Volume: theory against experiment

Tb2MgPd2 (P4/mbm): calculated: BEEF-vdW 22.98 Å³/atom; r²SCAN 22.2 Å³/atom | experiment: 22.13 Å³/atom (diffraction)
ErNi3Al9 (R32): calculated: r²SCAN 15.77 Å³/atom; GGA-PBE 16.07 Å³/atom | experiment: 16.05 Å³/atom (diffraction)
NbSe3 (P21/m): calculated: GGA-PBE 23.74 Å³/atom; r2SCAN+rVV10 21.75 Å³/atom; GGA-PBEsol 21.21 Å³/atom | experiment: 21.30 Å³/atom (diffraction)
NpOI (P4/nmm): calculated: LDA+U 23.81 Å³/atom; r2SCAN+rVV10 24.74 Å³/atom; HSE06+D3(BJ) 22.97 Å³/atom | experiment: 25.14 Å³/atom (diffraction)